crystal, space group, system, method, remark, result, experimental value
FePd3, Pmmm, -, EAM (force field), -, frequency of the lowest Γ-point optical mode (negative values denote imaginary frequencies) 90.69 cm^-1, -
CoVSi, "F-43m, no. 216", +1% biaxial strain in the (001) plane, DFT (r2SCAN), doubtful, direction-averaged optical dielectric constant 24.68; long-wavelength index of refraction (isotropic average) 4.968, -
Hg3SeTe2, P-3m1, -, revPBE+SOC, doubtful, mean density of states in a window of roughly ±0.2 eV centred on EF 0.499 states/eV per atom, -
CrB, Cmcm, -1% uniaxial strain along [010], DFT (r2SCAN), -, unit-cell edge length a 2.912 Å; b 7.716 Å; cell length c 2.906 Å; volumetric mass density 6.388 g cm⁻³; average nearest-neighbour interatomic distance 1.958 Å; shortest B–neighbor distance in the first coordination shell 1.768 Å, "CrB (Cmcm): a = 2.967, b = 7.853, c = 2.927 Å (polycrystal, X-ray diffraction, on the paper's own axes); unstrained CrB (Cmcm): density 6.14 g/cm³"
BaZrAl4Ge4, P2/m, -1% biaxial strain in the (001) plane, PET-OMAD-S (machine-learned potential), -, elastic strain energy 1.299 meV per atom; mean in-plane stress σ∥ (positive = tensile) -1.008 GPa, -
GaAlN2, P3m1, +2% uniaxial strain along [0001], GW (G0W0@PBE), -, calculated band gap 3.93 eV, -
NbScO4, "Pmn21, no. 31", -3% uniaxial strain along [001], hybrid DFT (HSE06), -, calculated band gap 3.75 eV, "unstrained NbScO4 (monoclinic wolframite-type, P2/c): band gap 4.8 eV (powder, UV-vis diffuse reflectance)"
LiSbF4, "R-3m, no. 166", -, DFT (PBE), -, stiffness matrix element C33 50.83 GPa; stiffness matrix element C44 27.25 GPa; Poisson's ratio (Voigt–Reuss–Hill average) 0.372; longitudinal acoustic velocity (polycrystalline average) 4.067 km/s; shear sound speed (polycrystalline) 1.836 km/s; Debye temperature (elastic) 258.8 K, -
Mg3CdZn2S6, P3m1, -, DFT (PBE), -, static dielectric constant κ 8.2, -
α-MnTe, "P63/mmc, no. 194", -, MS2, not the ground state, net spin moment 2.18 μB/atom, -
Pd3Pt2Co3, "P4mm, no. 99", -, DFT (PBEsol), -, net spin moment 0.88 μB/atom, -
Zn2KBO3Cl2, "R32, no. 155", +1.6% biaxial strain in the (0001) plane, DFT (PBEsol), -, unit-cell edge length a 5.034 Å; cell length c 25.24 Å; volumetric mass density 2.695 g cm⁻³; average nearest-neighbour interatomic distance 1.903 Å; shortest O–neighbor distance in the first coordination shell 1.383 Å; distance from oxygen to the furthest atom in its first coordination sphere 1.383 Å, "unstrained Zn2KBO3Cl2 (R32): a = 4.962, c = 26.386 Å (293 K, X-ray diffraction)"